Relaxed structures from a DFT study of cubic SrTiO3 (Pm-3m) with Nb on 6.25% of the Ti sites (1.0×10²¹ cm⁻³); periodic array of neutral dopants, at the undoped r2SCAN lattice

They can include metastable forms, forms that only their symmetry keeps from distorting, and reference structures, such as a clean host or a free molecule. Many lattices were held, and may come from another functional.

A doped cell (1 Nb, 48 O, 16 Sr and 15 Ti atoms), relaxed in r2SCAN on the undoped crystal's lattice:
80
Lattice="0 7.8133 7.8133 7.8133 0 7.8133 7.8133 7.8133 0" pbc="T T T"
O 3.906 5.857 1.95
Nb 1.954 1.953 1.953
O 5.865 3.905 1.96
Ti 5.859 5.86 1.953
O 7.815 5.863 1.958
O 9.77 7.802 1.971
Sr 3.933 3.934 3.935
Sr 7.807 3.913 3.912
O 1.957 5.845 3.905
O 5.856 5.866 3.909
Sr 3.911 7.807 3.912
Sr 7.785 7.786 3.934
O 5.871 9.762 3.906
O 9.757 9.783 3.918
O 9.766 7.814 5.845
O 3.905 1.952 5.85
Ti 5.859 1.953 5.859
O 7.815 1.955 5.87
O 5.857 3.908 5.855
O 9.767 3.905 5.875
Ti 1.953 5.861 5.859
O 3.908 5.862 5.864
Ti 5.859 5.86 5.859
O 7.811 5.858 5.858
Ti 9.766 5.859 5.859
O 11.723 5.859 5.863
O 5.862 7.812 5.867
O 13.673 7.812 5.866
Ti 5.86 9.767 5.859
O 7.815 9.766 5.87
Ti 9.766 9.766 5.898
O 9.767 11.719 5.876
Sr 3.911 3.913 7.807
Sr 7.784 3.933 7.785
O 1.95 5.875 7.815
O 5.863 5.854 7.813
O 9.765 5.876 7.814
Sr 3.934 7.785 7.786
Sr 7.807 7.807 7.807
Sr 11.725 7.807 7.807
O 1.965 9.75 7.802
O 5.852 9.773 7.815
O 9.777 9.752 7.819
O 13.662 9.771 7.815
Sr 7.807 11.726 7.806
O 5.865 13.668 7.812
O 9.767 3.918 9.75
O 7.803 1.951 9.755
O 3.906 5.858 9.765
Ti 5.86 5.86 9.766
O 7.816 5.859 9.769
Ti 9.767 5.898 9.766
O 5.861 7.814 9.761
O 9.769 7.819 9.782
O 13.669 7.815 9.762
O 3.919 9.767 9.777
Ti 5.899 9.767 9.766
O 7.821 9.765 9.758
Ti 9.766 9.767 9.766
O 11.714 9.769 9.777
Ti 13.634 9.766 9.766
O 9.765 11.714 9.752
O 13.674 11.718 9.773
Ti 9.766 13.635 9.766
O 5.859 5.866 11.721
Sr 7.807 7.807 11.725
O 5.871 9.762 11.719
O 9.758 9.781 11.714
Sr 11.725 11.726 11.725
Sr 15.599 11.748 11.747
O 9.77 13.657 11.72
Sr 11.748 15.599 11.747
Ti 9.766 9.767 13.635
O 7.812 5.862 13.67
O 9.766 7.815 13.657
O 11.72 9.767 13.663
O 13.676 11.722 13.668
Ti 13.673 13.673 13.672
Sr 11.748 11.747 15.599
Sr 15.598 15.6 15.599
